When GeSi5N8 (Pm) (+2% equibiaxial strain in (001), other strain components zero) is calculated with DFT (r2SCAN), the mean in-plane stress σ_∥ (positive = tensile) is 10.99 GPa.
When strontium zirconium nickel phosphide (SrZrNi4P4) (C2/m) (-1.5% equibiaxial strain in (100)) is calculated with optB88-vdW, the DOS within ~0.2 eV of E_F is 0.314 states/eV per atom.
When Ge3SiO8 (P2/m) is calculated with optB86b-vdW (remark: doubtful: it includes the strain energy of another functional's geometry), the heat of formation is -2.05 eV/atom.
When Na2TiMoO6 (R3) (-3% biaxial strain in the (0001) plane) is calculated with rev-vdW-DF2, the effective mass of electrons is 1.12 mₑ.
We ran MACE-MPA-0 (machine-learned potential) on CuAu-ordered InGaSb2 and found that its average volume per atom is 32.9 Å³/atom.
When a 2D slab of boron nitride (uniaxial strain ε_xx = -2.4%, x ∥ shortest lattice vector) is calculated with non-SCC DFTB+LJ (tight binding) (remark: without LO-TO splitting), the highest Γ-point phonon frequency is 1539 cm⁻¹.
We ran PET-MAD-S 1.6 (machine-learned potential) on Ga2PAs (P3m1) (P3m1 configuration, 17% heteroatomic pairs) and found that its average volume per atom is 21.5 Å³/atom.
In the lab, PbS0.5Se0.5 (alloy, Fm-3m) shows a band gap of 0.33 eV (300 K). When Pb2SSe (R-3m) is calculated with DFT (r2SCAN), the calculated bandgap energy is 0.55 eV.
In the lab, NiFe (alloy, Fm-3m) shows an ordered moment of 2.6 μB (for Fe, neutron diffuse scattering). We ran LDA (VWN) on L10 NiFe and found that its DOS within ~0.2 eV of E_F is 0.681 states/eV per atom, its ⟨v_F⟩ is 4.314 10⁵ m/s, its spin polarisation near the Fermi level is -23.87 % and its highest spin magnetic moment among all atomic sites is 2.478 μ_B.
We ran hybrid DFT (HSE06) on MnZnOTe (P3m1) and found that its calculated bandgap energy is 0.00 eV.
We ran PW91 on SnGe2C (P-6m2) and found that its B_0 is 74 GPa.
When zinc gallium aluminum oxide (Zn2GaAl3O8) (R-3m) is calculated with DFT-PBE, the hole effective mass (harmonic mean over directions) is 0.793 mₑ.
We ran WC on niobium manganese nitride (NbMnN) (I41md) (+2% equibiaxial strain in (001)) and found that its net magnetization is 0.00 Bohr magnetons per atom.
When indium gallium aluminum oxide (InGa2AlO6) (Cm) (+2% equibiaxial strain in (010)) is calculated with revPBE+D3(BJ) (remark: doubtful), the hole effective mass (harmonic mean over directions) is 4.713 mₑ.
We ran DFT (r2SCAN) on barium strontium cobalt oxide (BaSrCo4O8) (Imm2) and found that its net magnetization is 0.00 Bohr magnetons per atom.
We ran DFT (r2SCAN) on the Ru-Ni-Al compound RuNiAl2 (P4/mmm) (remark: without LO-TO splitting) and found that its highest Γ-point phonon frequency is 392 cm⁻¹.